With r2SCAN, of the electrons alone, at long wavelengths, we obtain for KLaTe2 [R-3m, #166] a refractive index of 2.359 and a birefringence of 0.351. Calculations on NaCu2S2 [I4/mmm] with DFT (r2SCAN) yield a volume of 17 Å³ per atom. Calculations on LuY2Al [P4/mmm, #123] with DFT (PBEsol) yield a phonon-limited resistivity at 300 K of 46 μΩ cm. With r2SCAN+rVV10, we obtain for RbClF2 [R-3m, #166] a density of 2.65 g/cm³, an energy above competing phases of -14 meV/atom and a cohesive energy of 2.83 eV/atom. With DFT (r2SCAN), we obtain for MgHfSb [I4/mmm, #139] a calculated band gap of 0.0 eV. With r2SCAN+rVV10, we obtain for YZnAsO [P4/nmm] a formation energy of -2.1 eV per atom. With DFT (r2SCAN), we obtain for Sc2Rh5GaB2 [P4/mbm] a volume of 13 Å³ per atom. In the lab, it shows a volume of 13.06 Å³/atom (diffraction). With a learned potential, quasi-harmonic to first order, on a structure that the potential relaxed and DFT didn't, we obtain for Ca2MgNi3N3 [Amm2] a mean linear thermal expansion at 300 K by a learned potential of 7.0 10⁻⁶/K, a mean linear thermal expansion from 300 to 1000 K by a learned potential of 8.5 10⁻⁶/K, a mean Grüneisen parameter at 300 K by a learned potential of 0.95, a thermal pressure coefficient at 300 K by a learned potential of 2.18 MPa/K, a thermal expansion along a at 300 K by a learned potential of 2.8 10⁻⁶/K and a thermal expansion along b at 300 K by a learned potential of 5.5 10⁻⁶/K. With vdW-DF-cx, we obtain for ordered Hg0.5Zn0.5I2 [I-4, #82] a formation energy of -0.4 eV per atom. Calculations on Fe2PdGe [P4/mmm] with DFT (r2SCAN) yield a spin polarisation of the current of 54 %, a lowest plasma frequency of any direction of 5.26 eV, a highest plasma frequency of any direction of 6.08 eV, a resistivity times mean free path of 9.2 10⁻¹⁶ Ω m², a resistivity times mean free path, along the best axis of 8.6 10⁻¹⁶ Ω m² and a resistivity times mean free path, along the worst axis of 10.7 10⁻¹⁶ Ω m². With hybrid DFT (HSE06), we obtain for Li2ZrF6 (lithium hexafluorozirconate) [P42/mnm, #136] a calculated band gap of 8.8 eV. With HSE06, of the electrons alone, at long wavelengths, we obtain for Li3ClF6 [Cmmm, #65] a birefringence of 0.220 and a refractive index of 1.450. With a learned potential, harmonic, on a structure that the potential relaxed and DFT didn't, we obtain for NiHgIn4 [Cmmm, #65] a lowest optical phonon at Γ (negative if imaginary) by a learned potential of 21 cm⁻¹, a highest phonon at Γ without the LO shift by a learned potential of 265 cm⁻¹, a lowest phonon among the waves that double the cell (negative if imaginary) by a learned potential of 10 cm⁻¹, a most imaginary phonon (negative, or 0 if there is none) by a learned potential of 0 cm⁻¹, a top of the phonon spectrum by a learned potential of 266 cm⁻¹ and a mean phonon frequency by a learned potential of 101 cm⁻¹. Calculations on AlOI [Pca21] with HSE06 with spin-orbit coupling yield a calculated band gap of 2.5 eV. Calculations on LaHgMo2O8 [P-1, #2] (window: 120 400) with DFT (r2SCAN) (remark: with a line 89% as strong at 324 cm⁻¹) yield a strongest Raman line between 120 and 400 cm⁻¹ of 180 cm⁻¹. Calculations on HgTaS2 [Aem2, #39] (wavelength: 1100, thickness: 10) with DFT (r2SCAN) yield a least plasma energy over polarisations of 0.99 eV, a ratio of the second-greatest to the greatest of the three principal plasma energies of 0.57, a width of the clear window above the lowest plasmon of 0.00 eV, a reflectance at 1100 nm of 50 %, a plasmonic quality −ε1/ε2 at 1100 nm of 0.76 and a lightness L* of 57. With r2SCAN, of the electrons alone, at long wavelengths, we obtain for AgBiS2 (silver bismuth sulfide) [R-3m, #166] a refractive index of 3.828 and a birefringence of 0.473. Calculations on Ba5TlGe2 [I4/mcm, #140] with DFT (r2SCAN) yield a density of 5.23 g/cm³, an energy above competing phases of 25 meV/atom, a cohesive energy of 3.09 eV/atom and a states at Fermi level of 0.39 per eV per atom. Calculations on zinc-blende beryllium oxide with hybrid DFT (HSE06) yield a calculated band gap of 8.7 eV. Experimentally, BeO (wurtzite, P63mc) has a band gap of 10.5 eV (approximate value). Calculations on WP (tungsten phosphide) [I41md, #109] with DFT (PBEsol) yield a magnetic moment of 0.0 μB per atom. Calculations on Na2InSn [P4/mmm, #123] with r2SCAN+rVV10 yield a magnetic moment of 0.0 μB per atom. With hybrid DFT (HSE06), we obtain for TiPO3N [Ama2, #40] a calculated least direct gap of 3.07 eV. Calculations on ZnIn2S4 [R3m] with r2SCAN+rVV10 yield a formation energy of -0.8 eV per atom. With hybrid DFT (HSE06), we obtain for CsK4LiSb2 [P63/mmc, #194] a calculated least direct gap of 1.21 eV. Calculations on ThTiO4 [I41/a] with DFT (r2SCAN) yield a static dielectric constant of 22. Calculations on TbScTa2O8 [C2, #5] with DFT (PBEsol) (remark: 4f moments left out) yield a magnetic moment of 0.0 μB per atom. With hybrid DFT (HSE06), we obtain for LiSrBi [P4/nmm, #129] a calculated band gap of 1.2 eV. With DFT (r2SCAN), we obtain for RhAsS [Pca21, #29] a density of 7.11 g/cm³, an energy above competing phases of -176 meV/atom and a cohesive energy of 4.50 eV/atom. In the lab, RhAsS (pyrite type, Pa-3) shows a density of 7.22 g/cm³ (298 K, X-ray density). With DFT (r2SCAN), we obtain for Sr2PbO2(SO4) [Cmc21, #36] a magnetic moment of 0.0 μB per atom. Calculations on RbTaB2O6 [Pmn21] with DFT (r2SCAN) yield a density of 4.56 g/cm³, an energy above competing phases of -8 meV/atom and a cohesive energy of 6.59 eV/atom. Calculations on CsCl-type tin telluride with r2SCAN+rVV10, for the best-conducting or the mean polarisation yield an energy of the lowest plasmon for the best-conducting or the mean polarisation of 15.55 eV. Calculations on α-vanadium pentoxide with r2SCAN+rVV10 yield a formation energy of -2.5 eV per atom. In the lab, it shows a formation enthalpy of -373 kcal/mol (298 K).